Q: What does non-SCC DFTB (tight binding) give for w-BN (P63mc) (+2.25% shear strain between [11-20] and [0001])?
A: The me* is 0.71 m₀.

Task: estimate the PBE result for K (Im-3m) (-2.4% biaxial strain in the (110) plane).
Answer: computed VBM–CBM gap 0.00 eV
Experiment gives unstrained K (Im-3m) a band gap of 0 eV (a metal, no gap).

Task: estimate the optB88-vdW result for trigonal CuRu3Al2 (P-3m1).
Answer: mean density of states in a window of roughly ±0.2 eV centred on EF 1.142 states/eV per atom

Q: What does PBE give for fluorite-type nickel disilicide (2 GPa) (remark: without LO-TO splitting)?
A: The highest Γ-point phonon frequency is 325 cm⁻¹.